Computed values

AlGa₅N₄P₂ (space group P3m1), -4.5% biaxial strain in (0001), no Poisson relaxation | PBE+D4 | average DOS within approximately ±0.4 eV of the Fermi level 0.097 states/eV per atom
VTiO₄ (space group P2₁/c) | r2SCAN (remark: doubtful) | average DOS within approximately ±0.4 eV of the Fermi level 0.339 states/eV per atom | spin polarization ratio near the Fermi energy 98.15 %
Al₄CuAu (space group Cccm) | r2SCAN | average DOS within approximately ±0.4 eV of the Fermi level 0.332 states/eV per atom
NbTaN₂ (space group P-6) | PBE | average DOS within approximately ±0.4 eV of the Fermi level 0.136 states/eV per atom
C14 Os₂Sc, ε_[1-100] = +1%, uniaxial | r2SCAN | average DOS within approximately ±0.4 eV of the Fermi level 0.849 states/eV per atom
Hf2Ti5IrSi8 (space group Pm), +1.2% biaxial strain in the (010) plane | r2SCAN | average DOS within approximately ±0.4 eV of the Fermi level 0.455 states/eV per atom | total energy per atom referenced to zero strain 3.566 meV atom⁻¹ | mean in-plane stress σ_∥ (positive = tensile) 3.110 GPa
Sn₄CuAg₁₁ (space group Pmm2), -1.2% (001) biaxial strain | LDA (remark: doubtful: the k-mesh, or the interpolation on it, may be too coarse) | average DOS within approximately ±0.4 eV of the Fermi level 0.259 states/eV per atom
Pt₃SnSSe₇ (space group P3m1) | r2SCAN+rVV10 | average DOS within approximately ±0.4 eV of the Fermi level 0.164 states/eV per atom
MoTi₃S₇Se (space group P3m1) | LDA (VWN) | average DOS within approximately ±0.4 eV of the Fermi level 0.368 states/eV per atom
Pb2Ge5Si5 (space group P3m1) | revTPSS | average DOS within approximately ±0.4 eV of the Fermi level 0.108 states/eV per atom
Al₅V₂ (space group P4/mbm), -0.5% (001) biaxial strain | PBE | average DOS within approximately ±0.4 eV of the Fermi level 0.583 states/eV per atom
Sn₄S₅SeTe₂ (space group Cm), +3% (010) biaxial strain | r2SCAN (remark: doubtful: the average over energy may be far from the value at the Fermi level itself, and can even change the other way) | average DOS within approximately ±0.4 eV of the Fermi level 0.148 states/eV per atom
SnGeSi (space group Pmm2) | SCAN | average DOS within approximately ±0.4 eV of the Fermi level 0.081 states/eV per atom
Ca3LaGe8 (space group P-4m2), +1% biaxial strain in the (100) plane | PW91 | average DOS within approximately ±0.4 eV of the Fermi level 0.320 states/eV per atom
SbB₇N₈ (space group Cm), ε_[010] = +0.75%, uniaxial | PBE+D3(BJ) (remark: doubtful: the k-mesh, or the interpolation on it, may be too coarse) | average DOS within approximately ±0.4 eV of the Fermi level 0.056 states/eV per atom | total energy per atom referenced to zero strain 0.284 meV atom⁻¹ | axial stress under uniaxial loading (tensile positive) 2.322 GPa
Ni₃CoSi₈ (space group Pmmm), -1.5% (001) biaxial strain | r2SCAN | average DOS within approximately ±0.4 eV of the Fermi level 0.143 states/eV per atom | total energy per atom referenced to zero strain 6.871 meV atom⁻¹ | mean in-plane stress σ_∥ (positive = tensile) -5.955 GPa
Mo₂Nb₂S₅Se₃ (space group P3m1) | rSCAN (remark: doubtful) | average DOS within approximately ±0.4 eV of the Fermi level 0.357 states/eV per atom
ZnMg (space group P6₃/mmc), ε_[0001] = +2.4%, uniaxial | PBE | average DOS within approximately ±0.4 eV of the Fermi level 0.339 states/eV per atom | axial stress under uniaxial loading (tensile positive) 1.112 GPa
Rh5B4 (space group P63/mmc) | PBE (remark: doubtful) | average DOS within approximately ±0.4 eV of the Fermi level 0.332 states/eV per atom
α-pentatantalum trisilicide (space group I4/mcm), -3% (110) biaxial strain | PBE | average DOS within approximately ±0.4 eV of the Fermi level 0.363 states/eV per atom | total energy per atom referenced to zero strain 41.01 meV atom⁻¹ | mean in-plane stress σ_∥ (positive = tensile) -14.27 GPa
barium metal (space group Im-3m) | LDA | average DOS within approximately ±0.4 eV of the Fermi level 1.142 states/eV per atom | G_H 11.48 GPa | Hill-averaged Young's modulus 26.20 GPa | second-order elastic constant C11 22.13 GPa | second-order elastic constant C12 7.20 GPa | second-order elastic constant C44 15.32 GPa; vs expt.: shear modulus = 4.91 GPa, Young's modulus = 12.8 GPa (bcc, 300 K, annealed), C11 = 12.6 GPa (single crystal), C12 = 8 GPa (single crystal), C44 = 9.5 GPa (300 K, inelastic neutron scattering)
SnGaIn₁₀ (space group C2) | PBE | average DOS within approximately ±0.4 eV of the Fermi level 0.470 states/eV per atom
W2NbCN2 (space group Pm) | r2SCAN | average DOS within approximately ±0.4 eV of the Fermi level 0.350 states/eV per atom
Al₂V₈C₃N₃ (space group P3m1) | PBEsol | average DOS within approximately ±0.4 eV of the Fermi level 0.586 states/eV per atom
V₃Al₃P₈ (space group P-6) | PBEsol | average DOS within approximately ±0.4 eV of the Fermi level 0.460 states/eV per atom
Si2CGe (space group Cm), +2.4% biaxial strain in the (010) plane | PBEsol | average DOS within approximately ±0.4 eV of the Fermi level 0.233 states/eV per atom
Co₆Fe₅Ti (space group P2/m), +1.5% [001]/[010] shear strain | LDA (remark: doubtful) | average DOS within approximately ±0.4 eV of the Fermi level 1.071 states/eV per atom | spin polarization ratio near the Fermi energy -49.07 %
titanium aluminide (space group Pmmm), chemically ordered, Pmmm | LDA | average DOS within approximately ±0.4 eV of the Fermi level 1.023 states/eV per atom
CoNb₄Si (space group P4/mcc) | PBEsol | average DOS within approximately ±0.4 eV of the Fermi level 0.905 states/eV per atom
Ti7NiSi8 (space group Pm), -2.25% biaxial strain in the (001) plane | r2SCAN | average DOS within approximately ±0.4 eV of the Fermi level 0.475 states/eV per atom
PbSiGe₂ (space group P3m1), lattice fixed to that of SnSiGe₂ | PBE | average DOS within approximately ±0.4 eV of the Fermi level 0.156 states/eV per atom
Cu3S2Se (space group P-6m2) | r2SCAN+D3(BJ) | average DOS within approximately ±0.4 eV of the Fermi level 0.297 states/eV per atom